First-principles data

| Formula | Symmetry | System | measured | Theory | Result |
|---|---|---|---|---|---|
| Mg₂Hf₂Ti | #139 | - | - | r2SCAN | lattice constant a 3.018 Å; lattice constant c 23.19 Å; density 7.129 g/cm³; mean distance to the nearest neighbour 2.995 Å |
| V2Co4PtGeSi4 | I4mm | at 10 GPa | - | r2SCAN | lattice constant a 3.751 Å; lattice constant c 19.19 Å; density 8.830 g/cm³; mean distance to the nearest neighbour 2.384 Å; shortest distance from Pt to its first shell of neighbours 2.640 Å; longest distance from Pt to its first shell of neighbours 2.688 Å |
| Na₂CuF₄ | #14 | +1.2% biaxial strain in the (010) plane | Na2CuF4 (P21/c): a = 3.267 Å (single crystal, single-crystal X-ray diffraction, on the paper's own axes) | r2SCAN | lattice constant a 3.296 Å; lattice constant b 9.077 Å; lattice constant c 5.637 Å; density 3.656 g/cm³; mean distance to the nearest neighbour 2.018 Å; shortest distance from F to its first shell of neighbours 1.899 Å |
| SrFe₂Se₄ | #87 | - | - | PBEsol | lattice constant a 7.562 Å; lattice constant c 5.186 Å; density 5.770 g/cm³; mean distance to the nearest neighbour 2.380 Å; shortest distance from Se to its first shell of neighbours 2.237 Å; longest distance from Se to its first shell of neighbours 2.237 Å |